| crystal | symmetry | case | theory | remark | result | experiment |
|---|---|---|---|---|---|---|
| In2RuFeSc2 | Amm2 | [100] axis strained uniaxially by +1.2% | r2SCAN meta-GGA | - | volume 17.8 Å³/atom | - |
| Mg2Rb2H4ClF | I4/mmm | - | vdW-DF2 | - | mean electron mass 0.40 m_e | - |
| gamma-H2CdO2 | - | under biaxial strain of +2% in the (001) plane | r2SCAN meta-GGA | - | volume 10.1 Å³/atom | unstrained H2CdO2 (Cm): volume 9.85 Å³/atom (diffraction) |
| TlCdP3O6 | R3 | - | SevenNet-0 (machine-learned potential) | - | shear modulus (Hill average) 8.54 GPa; Young's modulus (Hill average) 23.07 GPa; elastic constant C11 35.60 GPa; elastic constant C12 20.01 GPa; elastic constant C13 16.36 GPa; elastic constant C33 59.06 GPa | - |
| Sc2MgC | R-3m | - | HSE12s | without LO-TO splitting | top optical phonon 499 cm-1 | - |
| HgSnGaF6 | P3 | - | TASK | - | calculated band gap 0.00 eV | - |
| HfBaAs2O8 | C2/m | - | r2SCAN meta-GGA | - | lattice constant a 8.608 Å; lattice constant b 5.567 Å; lattice constant c 7.973 Å; density 5.170 g/cm³; β of the conventional cell 93.61 ° | - |
| GaAu3Ba2 | Pmm2 | - | PET-OMAD-S (machine-learned potential) | without LO-TO splitting | top optical phonon 177 cm-1 | - |
| MoCs2O2S2 | C2/c | under biaxial strain of -2.4% in the (001) plane | vdW-DF | - | energy relative to the unstrained cell 4.460 meV/atom; mean in-plane stress, positive in tension -1.042 GPa | - |
| Ag2CaGe2 | I4/mmm | - | r2SCAN meta-GGA | - | volume 20.4 Å³/atom | volume 20.49 Å³/atom (diffraction) |
| ordered Sn0.5Ge0.5O2 | P2/c | - | DFT (PBEsol) | - | volume 10.5 Å³/atom | - |
| ordered AlSe0.5S0.5 | Cm | - | HSE06+D3(BJ) | doubtful: it includes the strain energy of another functional's geometry | energy of formation -0.84 eV/atom | - |
| GaAu2BaGe | I-4m2 | - | PET-MAD-S 1.6 (machine-learned potential) | - | bulk modulus 65 GPa | - |
| GaIn2Sb3 | Imm2 | - | r2SCAN meta-GGA | - | volume 33.0 Å³/atom | - |
| Sn2GeSi | C2 | +1.2% uniaxial strain along [100] | DFT (PBEsol) | - | volume 27.6 Å³/atom | - |
| Al3Ga2N3P2 | R3m | under 7.5 GPa pressure | r²SCAN+SOC | - | volume 13.5 Å³/atom | - |
| RhTa3Hf2 | R-3m | - | SevenNet-l3i5 (machine-learned potential) | without LO-TO splitting | top optical phonon 200 cm-1 | - |
| NiRh2Mo3 | P-6m2 | - | r2SCAN meta-GGA | - | volume 14.1 Å³/atom | - |
| Cu3AgRh2 | P4/mmm | - | DFT (PBEsol) | - | volume 13.0 Å³/atom | - |
| CuKO | Cmcm | - | DFT (PBEsol) | - | volume 21.0 Å³/atom | CuKO (I-4m2): volume 19.82 Å³/atom (diffraction) |
| Pt2Y2La2O | I4/mmm | - | HISS | - | calculated band gap 0.00 eV | - |
| GaLi3 | Fm-3m | - | r2SCAN meta-GGA | doubtful: two programs disagree under PBEsol | electron-phonon coupling constant λ 0.625 | - |
| Be6TeO5 | P31m | - | HSE06 hybrid DFT | - | calculated band gap 4.26 eV | - |
| SrSnTe2 | R-3m | - | DFT-LDA | - | volume 33.2 Å³/atom | - |